First-principles data

Calculations on zinc cyanamide (R-3m) ((11-20) biaxial strain, ε = -1.6%) with DFT-r2SCAN yield a volume per atom of 10.5 Å³ per atom. When unstrained ZnCN2 (I-42d) is measured, the volume is 13.16 Å³/atom (293 K, diffraction).
With DFT-PBEsol, we obtain for InGaAlBSb4 (I-4) a volume per atom of 26.9 Å³ per atom.
With PET-OMat-S (machine-learned potential), we obtain for Cu3AuAg (C2/c) an isotropic aggregate VS of 1.543 km s⁻¹ and a Debye temperature ΘD from the average sound velocity of 214.1 K.
With DFT-r2SCAN, we obtain for YGa2Cu3O6 (C2/m) a mixing energy relative to YCuO2 and GaCuO2 in the R-3m structure of 55.64 meV atom⁻¹.
With DFT-r2SCAN, we obtain for W2Ru5Al (Amm2) a λ of 0.579 and an electronic mean free path at T = 300 K of 2.887 nm.
Calculations on GaSCl (P21/m) with HSE06+D3 yield a calculated electronic band gap of 4.01 eV.
Calculations on zirconium diphosphide (P6/mmm) with rMS-RPBEl yield a volume per atom of 16.4 Å³ per atom. Measurements on ZrP2 (Pnma) find a volume of 16.69 Å³/atom (diffraction).
With r2SCAN+SOC, we obtain for AgAlTe2 (I-42d) (-0.8% uniaxial strain along [110]) a volume per atom of 30.7 Å³ per atom. In experiments on unstrained AgAlTe2 (I-42d), the volume is 29.31 Å³/atom (diffraction).
Calculations on Li2SrI4 (C2/m) with DFT-r2SCAN yield a me* of 0.69 m_0.
Calculations on SrZrO3 (Pnma) (+2.25% shear strain between [010] and [100]) with DFT-r2SCAN yield a lowest optical phonon frequency at Γ (imaginary shown as negative) of 94.46 cm⁻¹, a mean clamped-ion dielectric constant of 4.247 and a long-wavelength refractive index n∞ averaged over polarisation directions of 2.061.
With PET-MAD-S 1.6 (machine-learned potential), we obtain for CdLaY (Cmcm) (remark: without LO-TO splitting) a maximum zone-center phonon frequency (no LO-TO splitting) of 130 cm⁻¹.
Calculations on InAlP2 (P3m1) (uniaxial strain ε = -2.25% along [0001]) with DFT-PBEsol yield a ΔE vs. the undeformed cell of 4.921 meV atom⁻¹ and a longitudinal stress in uniaxial tension (+) or compression (−) of -3.046 GPa.
Calculations on Ba2CN2F2 (P-3m1) with PET-MAD-S 1.6 (machine-learned potential) yield a lowest optical phonon frequency at Γ (imaginary shown as negative) of 51.90 cm⁻¹.
With DFT-PBEsol, we obtain for YHOSe (P21/m) (remark: without LO-TO splitting) a maximum zone-center phonon frequency (no LO-TO splitting) of 3451 cm⁻¹.
With DFT-PBEsol, we obtain for SbSeO (I4/mmm) (on the lattice of BiSeO) (remark: without LO-TO splitting) a maximum zone-center phonon frequency (no LO-TO splitting) of 352 cm⁻¹.
Calculations on LuCuO2 (R-3m) with DD-RSH-CAM yield a calculated electronic band gap of 4.68 eV.
With PET-OMAD-S (machine-learned potential), we obtain for Sn3Pb3S2Se4 (C2) a Debye temperature ΘD from the average sound velocity of 200.2 K.
Calculations on CdMgSSe (Pm) with DFT-PBEsol yield a heat of formation of -0.96 eV atom⁻¹.
Calculations on K4CdBi2 (R-3m) with DFT-r2SCAN yield a lowest optical phonon frequency at Γ (imaginary shown as negative) of 18.81 cm⁻¹, a κl,avg (300 K) of 0.793 W/m·K, an in-plane (⊥ c) lattice thermal conductivity at 300 K of 0.861 W/m·K, a κph ∥ c at 300 K of 0.658 W/m·K and an isotropic average of the lattice thermal conductivity tensor at 300 K in the absence of isotopic disorder of 0.794 W/m·K.
Calculations on 10H-zinc sulfide ((11-20) biaxial strain, ε = -1.5%) with MACE-MPA-0 (machine-learned potential) yield a ΔE vs. the undeformed cell of 3.486 meV atom⁻¹ and an average in-plane stress (tensile positive) of -1.844 GPa.
Calculations on Ga2AlPAs2 (P3m1) with PET-OMat-S (machine-learned potential) yield a bulk elastic modulus of 66 GPa.
Calculations on HfSn2O6 (P-31m) (uniaxial strain ε = +1.2% along [0001]) with LC-ωPBE yield a volume per atom of 12.0 Å³ per atom.
Calculations on MgTaPt2 (P4/mmm) with DFT-r2SCAN yield a volume per atom of 15.8 Å³ per atom.
With PET-MAD-S 1.6 (machine-learned potential), we obtain for Pd5Al (C2/m) (at the lattice parameters of Pd5Sn) a lowest optical phonon frequency at Γ (imaginary shown as negative) of 42.57 cm⁻¹.